Calculated properties

HISS run on HgTl2Se2 (space group Pbam, no. 55), (010) facet, 11.4 Å thin film finished: calculated electronic band gap = 1.67 eV
LDA run on Al2Cs2P2S (space group C2/m, no. 12), (010) facet, 9.9 Å thin film finished: calculated electronic band gap = 1.41 eV
PBEsol+D3(BJ) run on Te (space group P3_121, no. 152), (0001) facet, 4.0 Å thin film finished: calculated electronic band gap = 0.00 eV [measured: bulk Te (P3221): band gap 0.33 eV]
HSE06 run on Zn2HgBeS4 (space group R3m, no. 160), (11-20) facet, 9.4 Å thin film finished: calculated electronic band gap = 2.74 eV
OFR2 run on Ni5GeAs2, (001)-oriented slab, about 11 Å thick, orientation given in the ordered crystal's axes, with phosphorus in place of the outermost arsenic finished: calculated electronic band gap = 0.00 eV
HSE06 run on Ni4YbP2 (space group P4_2/mnm, no. 136), (001) facet, 5.3 Å thin film finished: calculated electronic band gap = 0.00 eV [measured: bulk Ni4YbP2 (P42/mnm): band gap 0 eV (a metal, no gap)]
HSE06 run on CdMg2S2Se (space group Cmc2_1, no. 36), (100) facet, 18.5 Å thin film finished: calculated electronic band gap = 3.50 eV
HSE06 run on La3YBiSb3 (space group Amm2) finished: calculated electronic band gap = 0.00 eV